Computed values

formula; symmetry; case; functional; result; experiment
InMgAgSe3; Cm, no. 8; -; GW (G0W0@r2SCAN); "calculated minimum direct band gap 1.61 eV; calculated SOC-corrected band gap 1.58 eV; calculated minimum direct band gap with spin-orbit coupling 1.60 eV"; -
MoS2Cl3; P21/c, no. 14; -; r2SCAN+U+rVV10; calculated minimum direct band gap 1.88 eV; -
β-silver orthomolybdate; -; based on the r2SCAN crystal structure; G0W0@r2SCAN, plus r2SCAN's shift by spin-orbit coupling; calculated minimum direct band gap 3.84 eV; optical gap = 3.38 eV (the highest of five samples, the lowest being 3.30 eV, at an unstated temperature, by diffuse reflectance, on a powder)
BeAg2GeO4; I-4, no. 82; -; GW (G0W0@r2SCAN); "calculated minimum direct band gap 3.21 eV; Z factor at the valence band edge 0.76; Z_CBM 0.82; calculated SOC-corrected band gap 2.83 eV; calculated minimum direct band gap with spin-orbit coupling 3.14 eV"; -
rhombohedral Bi2Se3; R-3m; -; PBE0; calculated minimum direct band gap 1.85 eV; band gap = 0.27 eV (tetradymite, 298 K)
Cs2LiMnC6N6; C2/m, no. 12; -; HSE06; calculated minimum direct band gap 2.46 eV; -
La6IO12; R-3; -; HSE06; "calculated minimum direct band gap 1.31 eV; calculated SOC-corrected band gap 1.28 eV"; -
Ca8N5; F-43m, no. 216; -; HSE06; calculated minimum direct band gap 1.08 eV; -
PaNpO4; R-3m; -; HSE06; calculated minimum direct band gap 1.36 eV; -
FeS (iron monosulfide); Cmme, no. 67; -; HSE06; calculated minimum direct band gap 2.24 eV; FeS (P-62c): band gap = 0.1 eV (p-type)
InMgCuTe3; Cm, no. 8; -; GW (G0W0@r2SCAN); "calculated minimum direct band gap 1.54 eV; calculated SOC-corrected band gap 1.42 eV; calculated minimum direct band gap with spin-orbit coupling 1.42 eV"; -
KBi2CuS4; Cmc21; -; GW (G0W0@r2SCAN); "calculated minimum direct band gap 1.50 eV; calculated SOC-corrected band gap 0.93 eV; calculated minimum direct band gap with spin-orbit coupling 0.93 eV"; -
NiSrN; P42/mmc, no. 131; -; HSE06; calculated minimum direct band gap 0.27 eV; -
α-iron tetraphosphide; -; -; GW (G0W0@r2SCAN); calculated minimum direct band gap 1.37 eV; band gap = 0.32 eV (monoclinic, 300 K, thermal gap, twice the resistivity activation energy, resistivity vs temperature)
NaFeAs (sodium iron arsenide); P4/nmm, no. 129; -; HSE06; calculated minimum direct band gap 1.44 eV; -
YPtSb; F-43m; -; GW (G0W0@r2SCAN); "calculated minimum direct band gap 0.55 eV; calculated SOC-corrected band gap 0.35 eV; calculated minimum direct band gap with spin-orbit coupling 0.35 eV"; band gap = 0.16 eV (high-temperature resistivity)